First-principles data

* KAgCu2Cl4 (I222): the RPA on the volume (on PBEsol's orbitals) volume in the random-phase approximation 24.63 Å³/atom
* RbPbLuF6 (No. 2), spin-unpolarized: DFT (PBE) formation enthalpy -3.18 eV atom⁻¹
* La2O2I (No. 129), compare: mixture: PBEsol against the same mixture energy above the competing phase assemblage at the GGA-PBEsol level 42 meV per atom
* CsBiO2 (C2/c): DFT (r2SCAN) r2SCAN electronic dielectric constant 3.61
* Ca5SiSb2 (No. 164): r2SCAN+rVV10 density 2.91 g/cm3, formation energy with respect to competing phases 225 meV per atom, cohesive energy (E_coh) 3.47 eV atom⁻¹
* magnesium scandium sulfide thiospinel: r2SCAN+rVV10 volume 21.4 Å³/atom [experimental value: volume = 21.43 Å³/atom (diffraction)]
* Na6Ni3O10 (No. 12): hybrid DFT (HSE06) HSE06 band gap 0.21 eV
* Mn4Mo3O13 (No. 146): r2SCAN+U density 2.05 g/cm3, formation energy with respect to competing phases 146 meV per atom
* LiCo2P3O10 (No. 11): r2SCAN+U volume 10.9 Å³/atom [experimental value: volume = 11.24 Å³/atom (298 K, diffraction)]
* Na3GdO3 (P-31m): DFT (r2SCAN) volume 14.6 Å³/atom
* Mg2SnF6 (No. 162): hybrid DFT (HSE06) calculated bandgap energy 5.49 eV
* NaLi2P (No. 194): DFT (r2SCAN) density 1.57 g/cm3, formation energy with respect to competing phases 98 meV per atom, cohesive energy (E_coh) 2.50 eV atom⁻¹
* Be2InF7 (No. 12): DFT (r2SCAN) formation enthalpy -3.18 eV atom⁻¹
* AuAlO2 (No. 88): r2SCAN+rVV10 bulk modulus B 65 GPa
* BeMnCl4 (I-42m): r2SCAN+U volume 26.9 Å³/atom
* Na2LiLuBi2 (P-4m2): r2SCAN+rVV10 density 5.84 g/cm3, formation energy with respect to competing phases 54 meV per atom, cohesive energy (E_coh) 2.88 eV atom⁻¹
* Nb2O5 (Cmmm), no spin: DFT (r2SCAN) volume 13.8 Å³/atom [experimental value: Nb2O5 (C2/c): volume = 11.91 Å³/atom (diffraction)]
* Ba2SrWO6 (No. 225): DFT (r2SCAN) r2SCAN electronic dielectric constant 4.10
* Rb4Pb9 (No. 107): DFT (r2SCAN) net spin moment 0.00 Bohr magnetons per atom
* LiAl2SbN4 (Pc): hybrid DFT (HSE06) calculated direct band gap 3.62 eV
* Cs2LiInF6 (No. 186): hybrid DFT (HSE06) calculated direct band gap 7.68 eV
* lead fluoroiodide (PbIF) (No. 139): r2SCAN+rVV10 volume 29.9 Å³/atom [experimental value: PbIF (P4/nmm): volume = 26.33 Å³/atom (293 K, diffraction)]
* RbMg2HTe2 (No. 123): r2SCAN+rVV10 density 4.12 g/cm3, cohesive energy (E_coh) 2.88 eV atom⁻¹
* rubidium sulfide (Rb2S) (No. 62): r2SCAN+rVV10 volume 34.1 Å³/atom [experimental value: Rb2S (Fm-3m): volume = 37.31 Å³/atom (diffraction)]